First-principles data

With DFT (PBEsol), we obtain for CdBe7S5Se3 [P3m1] a reciprocal of the direction-averaged inverse hole effective mass of 0.665 m_e and a median of the optical transition energies of 6.631 eV. With DFT (PBEsol), we obtain for Cd$_8$NbTi [P4/m] (on the lattice of TiNbAu8) a magnetic moment per atom of 0.13 Bohr magnetons per atom. With DFT (PBEsol), we obtain for K$_2$Se$_2$Zn [Ibam] (on the lattice of K2MnSe2) a bulk modulus B of 20 GPa. Calculations on As$_2$CsKZn$_2$ [P-3m1] with BLYP yield an elastic modulus C$_{44}$ of 12.88 GPa, a Voigt-Reuss-Hill Poisson ratio ν$_{VRH}$ of 0.229, an isotropic aggregate V$_P$ of 3.694 km s⁻¹, a transverse wave speed c$_T$ in a polycrystalline solid of 2.190 km s⁻¹ and an elastic Debye temperature θ$_D$ of 230.8 K. With DFT-LDA, we obtain for Ti2Pt3Ni3 [Pmmm] (remark: doubtful: the average over energy may be far from the value at the Fermi level itself, and can even change the other way) an average DOS within approximately ±0.2 eV of the Fermi level of 0.349 states/eV per atom. Calculations on La$_5$O$_{12}$Si$_2$ [C2/m] with HISS yield an average DOS within approximately ±0.4 eV of the Fermi level of 0.302 states/eV per atom. With HSEsol, we obtain for MnSe$_3$Ta [P2$_1$/m] (at 2 GPa) a theoretical band gap of 0.00 eV. With HSE06+D3, we obtain for C$_8$H$_4$N$_2$ [P2$_1$/c] (at 1 GPa) an a of 3.769 Å, a lattice parameter b of 6.962 Å, a cell parameter along the c axis of 11.51 Å, a density ρ of 1.433 g/cm^3, a nearest-neighbor distance averaged over all atoms of 1.146 Å and a smallest first-neighbour distance of hydrogen of 1.079 Å. Experimentally, C8H4N2 (P21/c) has a = 3.868, b = 7.08, c = 12.127 Å (single crystal, 293 K, single-crystal diffraction, on the paper's own axes). Calculations on Al$_8$CoTa$_2$Ti [Pmm2] with DFT (PBEsol) yield an atomic volume of 15.0 Å³ per atom. Calculations on C40 NbSi2 [P6222] with r2SCAN meta-GGA yield an atomic volume of 14.5 Å³ per atom. As measured, it has a volume of 14.60 Å³/atom (diffraction). With revTPSS, we obtain for rock-salt YN [Fm-3m] (-0.5% biaxial strain in the (111) plane) (remark: doubtful: the gap is so narrow that the bands may be crossed or inverted) a theoretical band gap of 0.11 eV. In experiments on unstrained YN (Fm-3m), the band gap is 1.5 eV. With DFT (PBEsol), we obtain for B-tantalum pentoxide (-1% biaxial strain in the (100) plane) a theoretical minimum direct energy gap of 3.291 eV. When unstrained Ta2O5 (Amm2) is measured, the band gap is 4.0 eV (powder, diffuse reflectance). Calculations on Ti3Se4 [C2/m] (+2.4% shear strain between [010] and [001]) with DFT (PBEsol) yield a nearest-neighbor distance averaged over all atoms of 2.536 Å, a smallest first-neighbour distance of selenium of 2.515 Å and a maximum first-shell Se–neighbour separation r$_{max}$ of 2.717 Å. Calculations on TaV$_7$ [I4/mmm] with HSE06 hybrid DFT yield an average DOS within approximately ±0.2 eV of the Fermi level of 1.258 states/eV per atom. Calculations on C30H36Br2N2S4 [P-1] with r²SCAN+D3(BJ) yield a reciprocal of the direction-averaged inverse hole effective mass of 4.167 m_e. With MACE-MPA-0 (machine-learned potential), we obtain for Fe$_2$PtV$_3$ [P3m1] an atomic volume of 13.4 Å³ per atom. Calculations on F$_5$LuNi [C2/c] with DFT (PBEsol) yield a heat of formation of -2.94 eV/atom. With HSE06 hybrid DFT, we obtain for α-quartz silica a theoretical minimum direct energy gap of 8.033 eV. Experiment gives SiO2 (P42/mnm) an optical gap of 8.75 eV (single crystal, 290 K, optical absorption threshold). Calculations on CIN [R3m] (at 4 GPa) with HSE06+D3 (remark: doubtful) yield an electron band mass of 0.58 m_e. Calculations on SSe$_2$Sn$_3$Te$_3$ [P3m1] with DFT-LDA yield an average DOS within approximately ±0.2 eV of the Fermi level of 0.328 states/eV per atom. With TPSS, we obtain for VC (vanadium carbide) [P-6m2] an average DOS within approximately ±0.2 eV of the Fermi level of 0.727 states/eV per atom, a mean Fermi velocity ⟨v$_F$⟩ of 2.734 10⁵ m/s, a spin polarisation in the vicinity of the Fermi level of -17.92 % and a highest spin magnetic moment among all atomic sites of 0.580 μB. With GW (G₀W₀@PBEsol), we obtain for rock-salt VN [Fm-3m] (at 12 GPa) an average DOS within approximately ±0.2 eV of the Fermi level of 0.807 states/eV per atom and a mean Fermi velocity ⟨v$_F$⟩ of 4.542 10⁵ m/s. Calculations on PuB$_{12}$ (plutonium dodecaboride) [Fm-3m] (+3% uniaxial strain along [001], other dimensions held) with HSE12s yield a theoretical band gap of 0.00 eV. Calculations on K2NaYb3S6 [C2/m] with HSE06 hybrid DFT (remark: doubtful: a missing or small moment may come from starting with too little spin, or none) yield an average DOS within approximately ±0.4 eV of the Fermi level of 0.590 states/eV per atom.